Computed values

formula; symmetry; case; method; volume [Å³/atom]; lab value
B2 RuAl; Pm-3m; -0.75% biaxial strain in the (110) plane; DFT-LDA; 12.8; unstrained RuAl (Pm-3m): volume = 13.39 Å³/atom (diffraction)
PdAuNiIn; Pmmm; -; BLYP; 17.3; -
MgHf2Ti; #123; -; r2SCAN-L; 20.8; -
W3Ta2Mo7; #71; -; HISS; 15.8; -
Mg2LaHgP3; #194; -; PET-MAD-S 1.6 (machine-learned potential); 24.1; -
Zr3WIn2C2; #156; -; TM; 17.0; -
AgHg2GaSe3S; #8; -; r2SCAN meta-GGA; 26.2; -
TaV2SiC4; #156; under biaxial strain of +1% in the (10-10) plane; r2SCAN+SOC; 11.9; -
Fe3Si; Fm-3m; -; LAK; 11.9; volume = 11.34 Å³/atom (diffraction)
Nb4Pt; Fmmm; -; MACE-MPA-0 (machine-learned potential); 17.6; -
BaCdLa2O5; #71; -; MACE-MPA-0 (machine-learned potential); 17.3; -
calcium sulfide; #194; uniaxial strain ε = -1% along [11-20]; GGA-PBEsol; 22.5; unstrained CaS (Fm-3m): volume = 23.03 Å³/atom (diffraction)
Ca6InGaO2; #225; 2 GPa; MACE-MPA-0 (machine-learned potential); 22.2; -
CsBrF2; #58; under biaxial strain of +0.5% in the (010) plane; r2SCAN meta-GGA; 28.0; -
Sc2InAlN4; #8; -; r2SCAN meta-GGA; 11.0; -
SrCdSi; #194; -; r2SCAN meta-GGA; 26.5; -
BaRhIrAl2; I-4m2; -; DFT-LDA; 19.7; -
HfZr2NiRu2; #107; -; r2SCAN meta-GGA; 16.9; -
RuPt; #141; -; GGA-PBEsol; 14.1; -
TaW3; #123; -; DFT-LDA; 15.7; -
Cd3Se2Te; #119; -; SevenNet-l3i5+D3(BJ) (machine-learned potential); 30.6; -
Ta4Cu2Ni; #65; -; GGA-PBEsol; 14.7; -
BeCu2GeSeS3; #8; -; GGA-PBEsol; 17.5; -
HfZr3B4; Cm; -; MACE-MPA-0 (machine-learned potential); 13.3; -